Computed values

ZrSiC2 (space group P3m1), -2% biaxial strain in the (0001) plane | DFT-LDA | V/N 12.5 A^3/atom
PtTe₂ (platinum ditelluride), 2D form, +2.25% uniaxial strain along a shortest lattice vector | PBE+SOC | reciprocal of the direction-averaged inverse hole effective mass 0.386 m_0
Mg2CdCaSe4 (space group Cm), +3% biaxial strain in the (001) plane, other dimensions held | r2SCAN meta-GGA | effective mass of electrons 0.21 m_0
Mo₂Se₃Te (space group P3m1), P3m1 order with 24% unlike pairs | PBE+D3(BJ) | lattice constant a 3.327 Å | c lattice constant 12.94 Å | ρ 7.449 g cm⁻³ | mean nearest-neighbor separation 2.559 Å
CuCoFeF6 (space group P321) | PBE+U | largest single-site spin moment (m_max) 3.760 Bohr magnetons
aluminum lead niobium oxide AlPb₂NbO₆ (space group Pmm2), on the lattice of ScPb2NbO6 | DFT (PBE) (remark: doubtful) | effective mass of electrons 1.32 m_0
tin silicide SnSi₉ (space group R3m) | PET-MAD-S 1.6 (machine-learned potential) | E_form 0.07 eV per atom
CaHoV2O6 (space group Pc) | PBE+U (remark: 4f levels left out) | theoretical lowest unoccupied minus highest occupied band energy on the Brillouin-zone sampling grid (can exceed the band gap, 0 if smaller than 0.1 eV) 1.12 eV
NaCl-type ytterbium telluride | DFT (PBE) (remark: doubtful) | lattice constant a 6.349 Å | mean nearest-neighbor separation 3.175 Å; vs lab value: a = 6.34 Å (NaCl type)
CoTi₂P₂Cl₂ (space group Cm) | DFT (PBE) | density of states N(E) averaged over approximately E_F ± 0.2 eV 0.790 states/eV per atom
wurtzite zinc sulfide, +1.5% uniaxial strain along [1-100] | DFT (PBE) | V/N 20.3 A^3/atom; vs lab value: unstrained ZnS (P63mc): volume 19.81 Å³/atom (diffraction)
CaO (calcium oxide), at 6 GPa | rigid-ion Morse (force field) (remark: without LO-TO splitting) | highest phonon wavenumber at q = 0 (without LO–TO splitting) 436 cm^-1; vs lab value: CaO (Fm-3m) at ambient pressure: highest zone-centre phonon 311 cm⁻¹
niobium zirconium carbide NbZrC (space group P3m1) | DFT (PBE) | density of states N(E) averaged over approximately E_F ± 0.2 eV 1.014 states/eV per atom | mean Fermi speed 2.694 10⁵ m/s
SnSi₄C₅ (space group P3m1) | MACE-MPA-0 (machine-learned potential) | V/N 11.6 A^3/atom
CuCd₂Al intermetallic (space group Pm) | MACE-MPA-0 (machine-learned potential) | lowest optical-branch frequency at the BZ center (negative for an imaginary mode) 42.07 cm^-1
aluminum gallium oxide AlGaO₃ (space group R32) | SevenNet-l3i5 (machine-learned potential) | V/N 9.4 A^3/atom